Formula & Space group & System & measured & Method & Remark & γ$_{surf}$ [J m-2] \\
\hline
HfTiN & Cmmm & (010) surface & - & r2SCAN & - & 2.53 \\
CuGa3As2Te2 & P-4m2 & (114) surface & - & r2SCAN & - & 0.51 \\
Sc4SbTe4 & C2/m & (001) surface & - & r²SCAN+rVV10 & - & 0.49 \\
Mo (molybdenum) & - & (110) face & Mo (Im-3m): mean surface energy 3 J/m² & r2SCAN & - & 3.04 \\
(100)-oriented SrCu$_{2}$O$_{2}$ surface & I4$_{1}$/amd & - & - & r²SCAN+U & may be polar & 0.96 \\
(10$\bar{1}$2)-oriented Ba$_{3}$(BO$_{3}$)P surface & P6$_{3}$/mmc & - & - & r2SCAN & may be polar & 0.93 \\
W2AlSi3 & P4mm & (110) surface & - & r2SCAN & - & 2.35 \\
Ca2Si3 & Cmcm & (101) surface & - & r2SCAN & - & 0.63 \\